Calculated properties

DFT (PBEsol) run on B4PN3 (Cm) finished: volume per atom = 7 A^3/atom
PET-OMat-S (machine-learned potential) run on Ag2S (Pn-3m, no. 224) finished: volume per atom = 27 A^3/atom [measured: Ag2S (P21/c): volume = 17.97 Å³/atom (diffraction)]
mBJ run on rutile SnO2 (P42/mnm, no. 136), biaxial ε_∥ = +1.5%, (001) plane finished: directionally averaged hole effective mass (harmonic mean) = 1.779 m0
DFT (r2SCAN) run on rutile-type RhO2, P = 6 GPa finished: ρ_0 × λ (∥ c) = 12.15 10⁻¹⁶ Ω m²
DFT (PBEsol) run on LuCuS2 (P3m1, no. 156) (remark: without LO-TO splitting) finished: highest-frequency Γ mode without LO–TO splitting = 349 cm⁻¹
DFT (r2SCAN) run on delta-TiN, uniaxially strained by +3.6% along [001] finished: volume per atom = 10 A^3/atom [measured: unstrained TiN (Fm-3m): volume = 9.51 Å³/atom (diffraction)]
DFT (PBEsol) run on Mo3Cu (Pm-3m) finished: calculated density = 10.22 g/cc, average nearest-neighbor distance = 2.723 Å, a = 3.851 Å, average distance from the Cu site to its 12 nearest neighbors = 2.723 Å
DFT (PBE) run on zinc-blende AlSb, biaxial ε_∥ = +1.5%, (110) plane finished: volume per atom = 31 A^3/atom [measured: unstrained AlSb (F-43m): volume = 28.86 Å³/atom (diffraction)]